Simulation summary

Li₂TeF₆ [P312] by SevenNet-0 (machine-learned potential) => ΔE relative to the P3̄1m ordered structure (67% unlike pairs) 47.06 meV per atom
KHgBr₃ [Pm3̄m] by hybrid DFT (HSE06) => volume per atom 34.5 A^3/atom
LiHSe [Cc] by PET-OMAD-S (machine-learned potential) => E_f -0.64 eV atom⁻¹
InFeTiO₅ [P1̄] by DFT (r2SCAN) => largest on-site spin moment 4.080 Bohr magnetons
ordered ReSe₀.₇₅Te₁.₂₅ [Cm] by r²SCAN+rVV10 => E_f -0.07 eV atom⁻¹
Ti5WRu4 [P4/mmm], at 2 GPa by DFT (r2SCAN) => a-axis lattice constant 3.069 Å, c 15.54 Å, density 9.388 g/cm³, mean nearest-neighbour (NN) spacing 2.657 Å, shortest W–X distance (X in the first shell) 2.717 Å, largest W–ligand distance in the first coordination shell 3.195 Å
La₈AsP₃Sb₄ [I4/mmm] by MACE-MPA-0 (machine-learned potential) => C44 28.51 GPa, Voigt-Reuss-Hill Poisson ratio ν_VRH 0.229, aggregate compressional wave velocity VP 4.321 km/s, vt (polycrystal) 2.560 km/s, Debye temperature ΘD from the average sound velocity 266.4 K
SnHBr3 [P63] by GLLB-SC => reciprocal of the direction-averaged inverse hole effective mass 3.083 m_e
Cu₃Mo₁₃ [Amm2] by DFT (r2SCAN) => largest Mo–ligand distance in the first coordination shell 3.177 Å
In₅GaN₂As₄ [Cm], -2% (010) biaxial strain by DFT (PBEsol) => strain-induced change in total energy 6.141 meV per atom, average in-plane normal stress (+ tensile, − compressive) -2.118 GPa
Mg₄GaSn₅ [P4/mmm], +1% axial strain in the [110] direction by DFT (PBEsol) => near-Fermi-level density of states (DOS, window half-width ≈ 0.2 eV) 0.424 states/eV per atom, strain-induced change in total energy 0.166 meV per atom, uniaxial stress (+ tensile, − compressive) 0.317 GPa
ZnTe [P6₄22], -2% (101̄0) biaxial strain by DFT (r2SCAN) => volume per atom 25.3 A^3/atom; vs measured: unstrained ZnTe (F-43m): volume = 28.08 Å³/atom (diffraction)
FePt₉Cu₂ [P4/mmm] by EAM (force field) (remark: without LO-TO splitting) => highest-frequency Γ mode without LO–TO splitting 202 1/cm
C₃H₈ClNO₄ [P2₁/c], P = 1 GPa by r²SCAN+D3(BJ) => electron effective mass 1.26 m_e
Cs4Mg2Cd2Sb3As [Fmm2], at 0.5 GPa by PBE0-1/3 => theoretical Eg 1.95 eV
LuNiZn₄ [F4̄3m] by PET-OMat-S (machine-learned potential) => volume per atom 15.6 A^3/atom
CsNa₂NbO₄ [I4̄2m] by hybrid DFT (HSE06) => electron effective mass 0.61 m_e
Sn₆H₁₆O₄P₂ [P1̄] by optB88-vdW => reciprocal of the direction-averaged inverse hole effective mass 1.429 m_e
VFe5Cu2 [I4/mmm] by DFT (r2SCAN) (remark: doubtful) => theoretical Eg 0.00 eV
In₂SnAs [P6₃/mmc] by DFT (r2SCAN) => density 6.815 g/cm³, mean nearest-neighbour (NN) spacing 2.892 Å, a-axis lattice constant 3.983 Å, c 15.01 Å, mean distance between the arsenic site and the 6 closest atoms 2.809 Å
Ga₈TeSe₄S₃ [P3m1] by HSE06+D3 => theoretical Eg 1.10 eV
InYSe2 [C2/c] by WC => near-Fermi-level density of states (DOS, window half-width ≈ 0.2 eV) 0.333 states/eV per atom
CoMgIn₃ [Pm3̄m] by GW (G0W0@PBEsol) => near-Fermi-level density of states (DOS, window half-width ≈ 0.2 eV) 0.588 states/eV per atom
ordered NbGa₀.₅Al₁.₅ [R3̄m] by AM05 (remark: doubtful) => near-Fermi-level density of states (DOS, window half-width ≈ 0.2 eV) 0.600 states/eV per atom